Calculated properties

Formula & Symmetry & System & Method & Remark & Result & measured \\
\hline
elpasolite Cs$_{2}$NaLuBr$_{6}$ & - & - & PBEsol & doubtful & harmonic average of the effective mass of holes over crystal directions 1.288 m₀ & - \\
TiPtAu & P4/nmm & - & vdW-DF2 & - & average DOS within approximately ±0.2 eV of the Fermi level 0.542 states/eV per atom & - \\
MgCd2BeSe4 & Pm & - & DD-RSH-CAM & - & calculated direct gap E$_{g}$,dir 2.802 eV & - \\
K$_{2}$SnNbO$_{6}$ & Fm-3m & - & r2SCAN & - & formation energy from the elements -2.2 eV/atom & - \\
BiSb$_{3}$S$_{6}$ & Cm & - & SCAN+rVV10 & - & average electron effective mass 0.25 m₀ & - \\
Si$_{2}$Se$_{3}$O & C2 & - & r2SCAN & - & harmonic average of the effective mass of holes over crystal directions 1.071 m₀; Γ-point frequency of the computational cell's topmost phonon branch 944.6 cm⁻¹ & - \\
Y$_{2}$ZnTiO$_{6}$ & R-3 & - & LDA & - & formation energy from the elements -3.3 eV/atom & - \\
SrIr2Si2 & I4/mmm & - & PET-OMAD-S (machine-learned potential) & - & formation energy from the elements -0.9 eV/atom & - \\
TaOs$_{2}$In & Fm-3m & - & r²SCAN+rVV10 & - & average DOS within approximately ±0.2 eV of the Fermi level 0.035 states/eV per atom & - \\
CdHg2Zn2Se5 & R3m & - & HSE06 & - & formation energy from the elements -0.6 eV/atom & - \\
ordered Hf$_{0.5}$Ti$_{0.5}$W$_{3}$ & Cmmm & - & MACE-MPA-0 (machine-learned potential) & - & G$_{VRH}$ 97.44 GPa; E$_{Hill}$ 260.5 GPa; Poisson's ratio (Voigt–Reuss–Hill average) 0.337; longitudinal wave velocity of the polycrystalline aggregate 4.883 km/s; aggregate shear-wave velocity V$_{S}$ 2.423 km/s; elastic Debye temperature θ$_{D}$ 317.2 K & - \\
Cr$_{4}$PtGaS$_{8}$ & F-43m & - & HSE06 & doubtful: the run may have ended in a false, metastable or unconverged electronic or spin state & calculated VBM–CBM gap 0.0 eV & - \\
HfS$_{3}$ (hafnium trisulfide) & P2$_{1}$/m & [100] axis strained uniaxially by +3% & r²SCAN+D3(BJ) & - & lowest optical-branch frequency at the BZ center (negative for an imaginary mode) 65.35 cm⁻¹ & - \\
In6PSb5 & P3m1 & - & PBEsol & - & lowest optical-branch frequency at the BZ center (negative for an imaginary mode) 22.45 cm⁻¹; directionally averaged lattice thermal conductivity κ$_{L}$ at 300 K 6.874 W/(m·K); κ$_{L}$ perpendicular to c at 300 K 7.500 W/(m·K); Tr(κ$_{L}$)/3 at 300 K with zero isotopic mass variance 6.896 W/(m·K) & - \\
K2TlTaSe4 & I-42m & - & TPSS & - & atomic volume 33 Å³/atom & - \\
K$_{2}$MgSiS$_{4}$ & I-42m & - & PBEsol & - & bulk modulus 29 GPa & - \\
Pd$_{3}$MgO$_{6}$ & Cmmm & - & HSE06 & - & calculated VBM–CBM gap 1.3 eV & - \\
Xe & P63/mmc & at 3 GPa & optB86b-vdW & - & lowest optical-branch frequency at the BZ center (negative for an imaginary mode) 40.07 cm⁻¹ & - \\
RbTaSCl$_{4}$ & C2 & - & PBEsol & - & a-axis lattice constant 11.61 angstrom; lattice parameter b 5.105 angstrom; c lattice constant 7.027 angstrom; mass per unit volume 3.782 g/cc; mean NN distance 2.458 angstrom; lattice angle β of the conventional cell 111.9 ° & - \\
AlB2-type tungsten diboride & P6/mmm & - & PBEsol & - & average DOS within approximately ±0.4 eV of the Fermi level 0.428 states/eV per atom & - \\
ordered CdSe$_{0.5}$S$_{0.25}$Te$_{0.25}$ & Cmmm & - & LDA & - & calculated VBM–CBM gap 0.0 eV & - \\
Ba$_{2}$ZrPtO$_{6}$ & Fm-3m & - & PBEsol & - & bulk modulus 177 GPa & - \\
orthorhombic magnesium silicon nitride & Pna2$_{1}$ & [100] axis strained uniaxially by -2.4% & r2SCAN & without LO-TO splitting & highest phonon wavenumber at q = 0 (without LO–TO splitting) 972 cm⁻¹ & unstrained MgSiN2 (wurtzite-derived orthorhombic, Pna21): highest zone-centre phonon 1026 cm⁻¹ (powder, Raman) \\
stannite-type Cu$_{2}$ZnSiTe$_{4}$ & - & [110] axis strained uniaxially by +1.5% & PBEsol & - & atomic volume 26 Å³/atom & - \\